At the PBEsol level, HgO₂ (Pa3̄) (under 10 GPa) (remark: without LO-TO splitting) shows a highest zone-center phonon frequency of 829 cm⁻¹. According to HSE06, Y₂Ir₂Cu (Immm) (under uniaxial strain of -4.5% in the [010] direction) (remark: without LO-TO splitting) has a highest zone-center phonon frequency of 210 cm⁻¹. According to HISS, VSn₃ (I4/mmm) (remark: without LO-TO splitting) has a highest zone-center phonon frequency of 143 cm⁻¹. At the PET-MAD-S 1.6 (machine-learned potential) level, Cs₂SrI₃Cl (Immm) (remark: without LO-TO splitting) shows a highest zone-center phonon frequency of 244 cm⁻¹. At the HSE06 level, TiIr₄Al₃ (I4/mmm) (remark: doubtful: it relaxed to a cell whose proportions differ from the given one's by over 8%; without LO-TO splitting) shows a highest zone-center phonon frequency of 369 cm⁻¹. According to r2SCAN, FeSi-type RuSi (P2₁3) (uniaxial strain ∥ [110]: +1%, transverse dimensions constant) (remark: without LO-TO splitting) has a highest zone-center phonon frequency of 445 cm⁻¹. According to HSE06, CsRbV₂N₄ (F4̄3m) (under uniaxial strain of +2% in the [110] direction) (remark: without LO-TO splitting) has a highest zone-center phonon frequency of 1082 cm⁻¹. According to r2SCAN, Pb₂O₃ (P2₁/c) (under uniaxial strain of +1% in the [100] direction) (remark: without LO-TO splitting) has a highest zone-center phonon frequency of 565 cm⁻¹. According to PBEsol, InAl₂P₂Sb (I4̄m2) (remark: without LO-TO splitting) has a highest zone-center phonon frequency of 395 cm⁻¹. At the PBEsol level, LaIr3Cu2 (P6/mmm) (remark: without LO-TO splitting) shows a highest zone-center phonon frequency of 293 cm⁻¹. At the MACE-MPA-0 (machine-learned potential) level, NiCoO₂ (R3̄m) ((0001)-plane biaxial strain: +1.2%) (remark: without LO-TO splitting) shows a highest zone-center phonon frequency of 592 cm⁻¹. According to PET-OMat-S (machine-learned potential), B20 NiSi (under uniaxial strain of -1.2% in the [111] direction) (remark: without LO-TO splitting) has a highest zone-center phonon frequency of 376 cm⁻¹. Measurements on NiSi (Pnma) find a highest zone-centre phonon of 398 cm⁻¹ (film, Raman scattering at room temperature). At the r2SCAN level, Zr₅Zn (P6̄2m) (sheared by +2.25% between the [11̄00] and [112̄0] axes) (remark: without LO-TO splitting) shows a highest zone-center phonon frequency of 198 cm⁻¹. At the HSE06 level, RbLiZnF6 (P312) (+0.75% uniaxial strain along [0001]) (remark: without LO-TO splitting) shows a highest zone-center phonon frequency of 472 cm⁻¹. According to PET-MAD-S 1.6 (machine-learned potential), TlSeS (P2₁/c) (remark: without LO-TO splitting) has a highest zone-center phonon frequency of 319 cm⁻¹. According to HSE06, CaFe₂Al₃ (P4/mmm) (remark: without LO-TO splitting) has a highest zone-center phonon frequency of 346 cm⁻¹. At the SevenNet-0 (machine-learned potential) level, Lu₇InO₁₂ (Pm) (remark: without LO-TO splitting) shows a highest zone-center phonon frequency of 607 cm⁻¹. At the r²SCAN+D3(BJ) level, PtS2Cl2 (C2/m) (+0.8% uniaxial strain along [010]) (remark: without LO-TO splitting) shows a highest zone-center phonon frequency of 458 cm⁻¹. According to rVV10, Bi₂Se₃ (P3̄m1) (remark: without LO-TO splitting) has a highest zone-center phonon frequency of 171 cm⁻¹. When Bi2Se3 (R-3m) is measured, the highest zone-centre phonon is 173 cm⁻¹ (Raman). At the r²SCAN+D3(BJ) level, SiTe₂ (Ibam) ((001)-plane biaxial strain: -0.75%) (remark: without LO-TO splitting) shows a highest zone-center phonon frequency of 413 cm⁻¹. According to PET-OMAD-S+D3(BJ) (machine-learned potential), HP1-SiS₂ (P2₁/c) (under 4 GPa) (remark: without LO-TO splitting) has a highest zone-center phonon frequency of 605 cm⁻¹. In experiments on SiS2 (bulk chain structure of edge-sharing tetrahedra, Ibam) at ambient pressure, the highest zone-centre phonon is 630 cm⁻¹ (Raman). At the HSE06 level, CaIr₂Al₃ (P4/mmm) (remark: without LO-TO splitting) shows a highest zone-center phonon frequency of 423 cm⁻¹. At the r2SCAN level, InB₃N₄ (P4̄3m) (under 6 GPa) (remark: without LO-TO splitting) shows a highest zone-center phonon frequency of 1038 cm⁻¹. At the vdW-DF3-opt2 level, Zn₃Ge (Pm3̄m) (remark: without LO-TO splitting) shows a highest zone-center phonon frequency of 158 cm⁻¹. At the r2SCAN level, PtCu (Pm-3m) (remark: without LO-TO splitting) shows a highest zone-center phonon frequency of 212 cm⁻¹. At the PBEsol level, CuInSiS₄ (I4̄) ((001)-plane biaxial strain: -1%) (remark: without LO-TO splitting) shows a highest zone-center phonon frequency of 514 cm⁻¹. At the PBEsol level, Ni₅Sn (C2/m) (remark: without LO-TO splitting) shows a highest zone-center phonon frequency of 290 cm⁻¹. According to PBEsol, Sc₂GaAlN₄ (P4/mmm) (under 4.5 GPa) (remark: without LO-TO splitting) has a highest zone-center phonon frequency of 740 cm⁻¹. According to LDA, ScInTe2 (P63/mmc) (remark: without LO-TO splitting) has a highest zone-center phonon frequency of 256 cm⁻¹. At the r2SCAN level, Ga₂GeS (R3̄m) (using the Sc₂GeS cell parameters) (remark: without LO-TO splitting) shows a highest zone-center phonon frequency of 167 cm⁻¹. According to r²SCAN+rVV10, NiC2N2SeS (Cm) (-1.5% uniaxial strain along [010]) (remark: without LO-TO splitting) has a highest zone-center phonon frequency of 2195 cm⁻¹. According to PBEsol, Sn₃Pb₃Si₂ (P3m1) ((0001) biaxial strain, ε∥ = +1%, ε⊥ = 0) (remark: without LO-TO splitting) has a highest zone-center phonon frequency of 393 cm⁻¹.